Calculated properties

Task: estimate the r2SCAN meta-GGA result for the (110) surface of Sr16Bi8Sc6InRhO48 (space group P-1) (remark: may be polar).
Answer: surface energy 1.18 J/m²

Task: estimate the the study of a defect in HSE06 (with r²SCAN+rVV10's lattice and size correction) result for thorium at the strontium position (ThSr) in SrPbW2O8 (strontium lead tungsten oxide) (space group I-4).
Answer: defect's donor level by HSE06, below the conduction-band bottom 0.71 eV, defect's acceptor level by HSE06, above the valence-band top 4.09 eV and defect's deepest level by HSE06, from the nearer band edge 1.01 eV

In the lab, CuBS2 (I-42d) shows an optical gap of 3.61 eV (at an unstated temperature, by diffuse reflectance, on a powder).
Task: estimate the r²SCAN+rVV10 result for CuBS2 (space group Pna21).
Answer: calculated band gap 2.38 eV

Task: estimate the r²SCAN+rVV10 result for Rb3Mg2Cl7 (space group I4/mmm).
Answer: density 2.87 g/cm³, energy above competing phases -1 meV/atom and cohesive energy 3.59 eV/atom

Measurements on AuAl (monoclinic B31, P21/m) find a density of 10.7 g/cm³.
Task: estimate the r2SCAN meta-GGA result for AuAl intermetallic (space group P213).
Answer: density 11.24 g/cm³, energy above competing phases 98 meV/atom, cohesive energy 3.82 eV/atom and states at Fermi level 0.15 per eV per atom

Task: estimate the r2SCAN meta-GGA result for CrB-type YCo (space group Cmcm).
Answer: density 5.87 g/cm³, energy above competing phases 17 meV/atom, cohesive energy 4.52 eV/atom and states at Fermi level 0.26 per eV per atom

Q: What does r2SCAN meta-GGA give for HoIrIn (space group P-62m)?
A: The density is 12.50 g/cm³, the energy above competing phases is -15 meV/atom and the states at Fermi level is 0.59 per eV per atom.

Experiment gives Al2Te3 (phase not stated) a formation enthalpy of -78 kcal/mol (298 K, combustion microbomb calorimetry).
Q: What does r2SCAN meta-GGA give for Al2Te3 (space group Cc)?
A: The formation energy is -0.55 eV per atom.

When LaZnAsO (phase not stated) is measured, the band gap is 1.5 eV (approximate).
Task: estimate the HSE06 hybrid DFT result for LaZnAsO (space group Cmcm).
Answer: calculated band gap 0.00 eV

Task: estimate the PET-MAD corrected by r²SCAN+rVV10, by classical dynamics result for AgTaMo2S6 (silver tantalum molybdenum sulfide) (space group Cmc21) (element: Ag, temperature: 600, vacancies: 0).
Answer: log tracer diffusion coefficient of Ag (or its upper limit) at 600 K in the perfect crystal -4.53 log₁₀ of cm²/s, log10 of Ag's ionic conductivity (or its upper limit) at 600 K in the perfect crystal, in dynamics under a potential corrected by DFT -0.07 S/cm and activation energy of Ag's diffusion in the perfect crystal, in dynamics under a potential corrected by DFT 0.19 eV

Task: estimate the r²SCAN+rVV10 result for Cs4PtSn9 intermetallic (space group P63mc).
Answer: formation energy -0.27 eV per atom

Task: estimate the r²SCANh result for KNa11BiNb3O16 (space group Cm).
Answer: calculated least direct gap 3.74 eV, density 4.26 g/cm³ and energy above competing phases 26 meV/atom

Q: What does r2SCAN meta-GGA give for ZrTeO5 (space group P21/c)?
A: The formation energy is -2.13 eV per atom.

Q: What does vdW-DF3-opt2 give for Ta3TeBr7 (space group P3m1)?
A: The formation energy is -0.83 eV per atom.

Q: What does r2SCAN meta-GGA give for the (010) surface of Pt4Cu3Hg2 (space group Cmmm)?
A: The surface energy is 0.55 J/m².

Q: What does r2SCAN meta-GGA give for Y3Zr2Sn2Sb (space group Cmcm)?
A: The bulk modulus is 84 GPa.

Task: estimate the HSE06 hybrid DFT result for Zn2GaSbN4 (space group P-3m1).
Answer: calculated band gap 1.12 eV

Task: estimate the r2SCAN meta-GGA result for Hf2ZrC3 (space group P-3m1).
Answer: density 10.56 g/cm³, energy above competing phases 3 meV/atom, cohesive energy 7.93 eV/atom and states at Fermi level 0.12 per eV per atom

Task: estimate the r2SCAN meta-GGA result for the 3R-AgInO2 (01-12) surface.
Answer: surface energy 0.78 J/m²

Q: What does r²SCAN+rVV10 give for Zr2TeS3 (space group P-3m1)?
A: The magnetic moment is 0.00 μB per atom.

Q: What does r2SCAN meta-GGA give for W4Ni2Rh3Ir7 (space group Pm)?
A: The bulk modulus is 341 GPa.

Task: estimate the r2SCAN meta-GGA result for Sc2Zr5O13 (scandium zirconium oxide) (space group R3).
Answer: bulk modulus 211 GPa

Q: What does a learned potential, on a structure that the potential relaxed and DFT didn't give for Ta16InS3 (tantalum indium sulfide) (space group P4mm)?
A: The volume by a learned potential, on a structure that it relaxed and DFT didn't is 17.94 Å³ per atom, the formation energy by a learned potential, on a structure that it relaxed and DFT didn't is -0.265 eV per atom and the energy above rivals by a learned potential, on a structure that it relaxed and DFT didn't is 87 meV per atom.

Task: estimate the r²SCAN, of the electrons alone, at long wavelengths result for Ga2Th2O7 (gallium thorium oxide) (space group Fd-3m).
Answer: birefringence 0.000 and refractive index 2.117

Task: estimate the r²SCAN+rVV10 result for Ba2CaB2N4 (space group C2/m).
Answer: density 4.29 g/cm³, energy above competing phases 5 meV/atom and cohesive energy 5.59 eV/atom

Q: What does r2SCAN meta-GGA give for the RbBa2AgHg2Se2S2F2 (130) surface (space group C2/m)?
A: The surface energy is 0.32 J/m².

Task: estimate the r2SCAN meta-GGA result for TaAs (tantalum arsenide) (space group I41md).
Answer: volume 17.3 Å³ per atom

Task: estimate the RPBE result for a (112) slab of TiPt2Zn intermetallic (space group I4/mmm) (remark: on (112), next to Pt and Ti).
Answer: energy of H2's fragments side by side in RPBE -0.15 eV

Task: estimate the r²SCAN+U result for the LaWO4I (100) surface (space group Pc) (on: cation).
Answer: adsorption energy of NH3 on a metal or metalloid ion -1.07 eV

Q: What does r2SCAN meta-GGA give for a (110) slab of MgVOsIr intermetallic (space group F-43m)?
A: The work function is 4.44 eV.

Q: What does r²SCAN+D4 give for a (010) slab of LaBiSb (lanthanum bismuth antimonide) (space group Cmcm)?
A: The work function is 4.54 eV.

Task: estimate the r2SCAN meta-GGA result for Ba4Mo3S7 (space group Fm-3m).
Answer: volume 26.3 Å³ per atom